Compound  Symmetry  Case  Functional  Remark  Formation energy per atom [eV atom⁻¹]  measured
FePd9Zn2  P4/mmm, #123  -  MS-B86bl  doubtful: it includes the strain energy of another functional's geometry  -0.26  -
CaLaPd2As2  P-3m1, #164  -  RPA@r2SCAN  doubtful: it includes the strain energy of another functional's geometry  -1.15  -
W2MoO6  P-31m, #162  -  DFT (PBEsol)  -  -1.92  -
MgCoPb  P4/nmm, #129  -  DFT (PBEsol)  -  0.10  -
Ga2Al4Sb5P  P3m1, #156  -  PET-OMat-S (machine-learned potential)  -  -0.17  -
TiVPtTe6  Cm, #8  -  rev-vdW-DF2  -  -0.43  -
ZnBi2S4  P-3m1  -  rev-vdW-DF2  -  -0.40  -
RhIn2  I4/mcm, #140  -  r2SCAN meta-GGA  -  -0.41  -
Cu2AuSn  P4/mmm, #123  -  PET-OMat-S (machine-learned potential)  -  -0.01  -
BaAu2VSe4  I222, #23  spins ferromagnetic  DFT (PBEsol)  -  -0.69  -
ZrCuAl  Imma  -  DFT (PBEsol)  -  -0.41  -
MgHfRh4Zn2  I4mm, #107  -  OFR2  doubtful: it includes the strain energy of another functional's geometry  -0.66  -
Zr3NiGe2Si2  Pmm2, #25  -  MACE-MPA-0 (machine-learned potential)  -  -0.49  -
WPdSi  Pnma, #62  -  HSE06 hybrid DFT  doubtful: it includes the strain energy of another functional's geometry  -0.23  -
LuCu6S8  Fm-3m  -  DFT (PBEsol)  -  -0.38  -
SrPdSb2O6  R3  -  MACE-MPA-0 (machine-learned potential)  -  -1.41  -
Cu3POSe3  Cm  -  DFT (PBEsol)  -  -0.34  -
Fe4Ga3Ge  R3  -  MACE-MPA-0 (machine-learned potential)  -  -0.09  -
Pb3ZnSTe3  R3m  -  r2SCAN meta-GGA  -  -0.40  -
Rh2Al2Sn  P-3m1, #164  -  DFT (PBEsol)  -  -0.65  -
Ta3NbSn2O12  P1  -  MACE-MPA-0 (machine-learned potential)  -  -2.64  -
Ge4SeTe3  Cm, #8  -  r2SCAN meta-GGA  -  -0.06  -
Zn3CuO4  P-43m, #215  -  DFT (PBEsol)  -  -1.17  -
InScN2  P-3m1, #164  P-3m1 order with 25% unlike pairs  DFT (PBEsol)  -  -0.90  -
HfZr3Ti3In  P3m1, #156  -  PET-MAD-S 1.6 (machine-learned potential)  -  -0.05  -
Cu2TiO4  Fd-3m  -  WC  doubtful: it includes the strain energy of another functional's geometry  -1.49  -
CaZrNb2O8  I-4m2, #119  -  DFT (PBEsol)  -  -2.97  -
ScHfIn  P4/nmm, #129  -  MACE-MPA-0 (machine-learned potential)  -  -0.19  -
Sr2Ag4Si3  I-4m2, #119  -  r2SCAN meta-GGA  -  -0.27  -
CdAg4As2  R-3m, #166  -  DFT-LDA  -  0.09  -
C2HgN2O2  C2/m, #12  -  r2SCAN+D4  -  -0.33  -
Zr5Al4  P63/mcm, #193  -  DFT (PBEsol)  -  -0.43  formation enthalpy -468 kJ/mol (Knudsen effusion)